When La2Pt3Zn (space group #69) is calculated with r2SCAN, the average partial charge on lanthanum by Bader partitioning is 1.66 e, the average partial charge on platinum by Bader partitioning is -1.14 e and the average partial charge on zinc by Bader partitioning is 0.10 e.
We ran HSE06 on ScIn(PO4)2 (space group #119) and found that its calculated minimum direct band gap is 5.95 eV and its calculated band gap in the presence of spin-orbit coupling is 5.95 eV.
We ran r2SCAN on Sc2TiAl3 (space group #74) and found that its nearest-neighbour Ti–Al distance is 2.78 Å and its nearest-neighbour Sc–Al distance is 2.87 Å.
We ran r2SCAN+U on BiCd2FeO6 (space group #14) and found that its volume is 12.1 Å³/atom.
We ran r2SCAN on Nb10Si6B (space group P-31m) and found that its ⟨V_Bader⟩(Nb) is 14.4 Å3, its ⟨V_Bader⟩(Si) is 17.7 Å3 and its ⟨V_Bader⟩(B) is 12.0 Å3.
We ran r2SCAN on Eu2Ir2GeC (space group Immm) and found that its plasma energy ħω_p is 3.28 eV, its v_F,rms is 3.97 ×10⁵ m/s, its ρ_0λ product is 25.6 ×10⁻¹⁶ Ω m², its minimum plasma frequency is 1.07 eV, its largest principal plasma frequency is 4.15 eV and its ρ_0λ along the best axis is 18.5 ×10⁻¹⁶ Ω m².
When Ba5Eu (space group #65) is calculated with r2SCAN, the average partial charge on barium by Bader partitioning is 0.21 e and the average partial charge on europium by Bader partitioning is -1.03 e.
We ran HSE06 on SnV2Cl6 (space group #12) and found that its size of the largest magnetic moment inside any vanadium atomic sphere is 2.50 μB.
When TaRh3 (space group #166) is calculated with r2SCAN, the absorption cross section per particle volume (C_abs/V) for a small sphere immersed in water, 400 to 700 nm is 6.2 μm²/μm³ and the absorption cross section per particle volume (C_abs/V) for a small sphere immersed in water, 700 to 1350 nm is 4.3 μm²/μm³.
Experiment gives CaMgSn (Pnma) a volume of 26.68 Å³/atom (diffraction). When CaMgSn (space group #189) is calculated with r2SCAN, the volume is 26.7 Å³/atom.
We ran r2SCAN on MgZrRuPt (space group F-43m) and found that its calculated band gap is 0.00 eV.
When Ni7Ir2Cu2 (space group #2) is calculated with r2SCAN, the calculated band gap is 0.00 eV.
We ran r2SCAN on CaLaPd5P2 (space group #123) and found that its ⟨V_Bader⟩(Ca) is 11.8 Å3, its ⟨V_Bader⟩(La) is 19.3 Å3, its ⟨V_Bader⟩(Pd) is 18.6 Å3 and its ⟨V_Bader⟩(P) is 15.9 Å3.
When NbO2 (space group #13) is calculated with r2SCAN, the reflectivity (450 nm) is 24 %, the reflectivity (550 nm) is 23 %, the reflectivity (633 nm) is 38 % and the reflectivity (650 nm) is 41 %.
When Rb6OBr4 (space group #167) is calculated with r2SCAN+rVV10, the c-axis hole effective mass is 33 m₀.
We ran r2SCAN on AlGeF5 (space group #71) and found that its band gap E_g neglecting spin-orbit coupling (r2SCAN) is 4.18 eV.
We ran r2SCAN on V4Ru3Pt2 (space group #12) and found that its ⟨V_Bader⟩(V) is 9.6 Å3, its ⟨V_Bader⟩(Ru) is 16.3 Å3 and its ⟨V_Bader⟩(Pt) is 18.7 Å3.
When V2O5 (C2/m) is measured, the volume is 12.42 Å³/atom (diffraction). We ran r2SCAN+rVV10 on V2O5 (space group #12) and found that its volume is 12.3 Å³/atom.
When C8H20I4N2O2Pb (space group C2/c) is calculated with r2SCAN+rVV10, the lead 6p occupation number per atom is 1.6, the occupied Pb 6p band center relative to the valence band maximum is -3.39 eV, the carbon 2p occupation number per atom is 2.8, the occupied C 2p band center relative to the valence band maximum is -6.24 eV, the oxygen 2p occupation number per atom is 4.2 and the occupied O 2p band center relative to the valence band maximum is -4.30 eV.
We ran HSE06 on KAuTe (space group P63/mmc) and found that its calculated band gap is 0.00 eV.
When K3LuAs2 (space group #72) is calculated with r2SCAN+rVV10, the calculated minimum direct band gap is 1.25 eV.
When MgSn3Br8 (space group C222) is calculated with r2SCAN+rVV10 shifted to the HSE06 gap, the refractive index n (λ → ∞) is 2.38, the clamped-ion dielectric permittivity ε(∞) is 5.67, the refractive index at a wavelength of 589 nm is 2.80, the Δn (long-wavelength limit) is 0.317, the birefringence at a wavelength of 589 nm is 0.722 and the photon energy hν at the 1 per micron onset of direct absorption is 1.83 eV.
We ran r2SCAN on Pd4Zn2GaSn (space group #123) and found that its total DOS at the Fermi energy calculated with SOC is 0.37 per eV per atom.
When Sc5NiPd4 (space group P4/mmm) is calculated with r2SCAN, the hyperbolic bandwidth is 0.00 eV and the mean imaginary part of the interband dielectric function from 800 to 2500 nm is 11.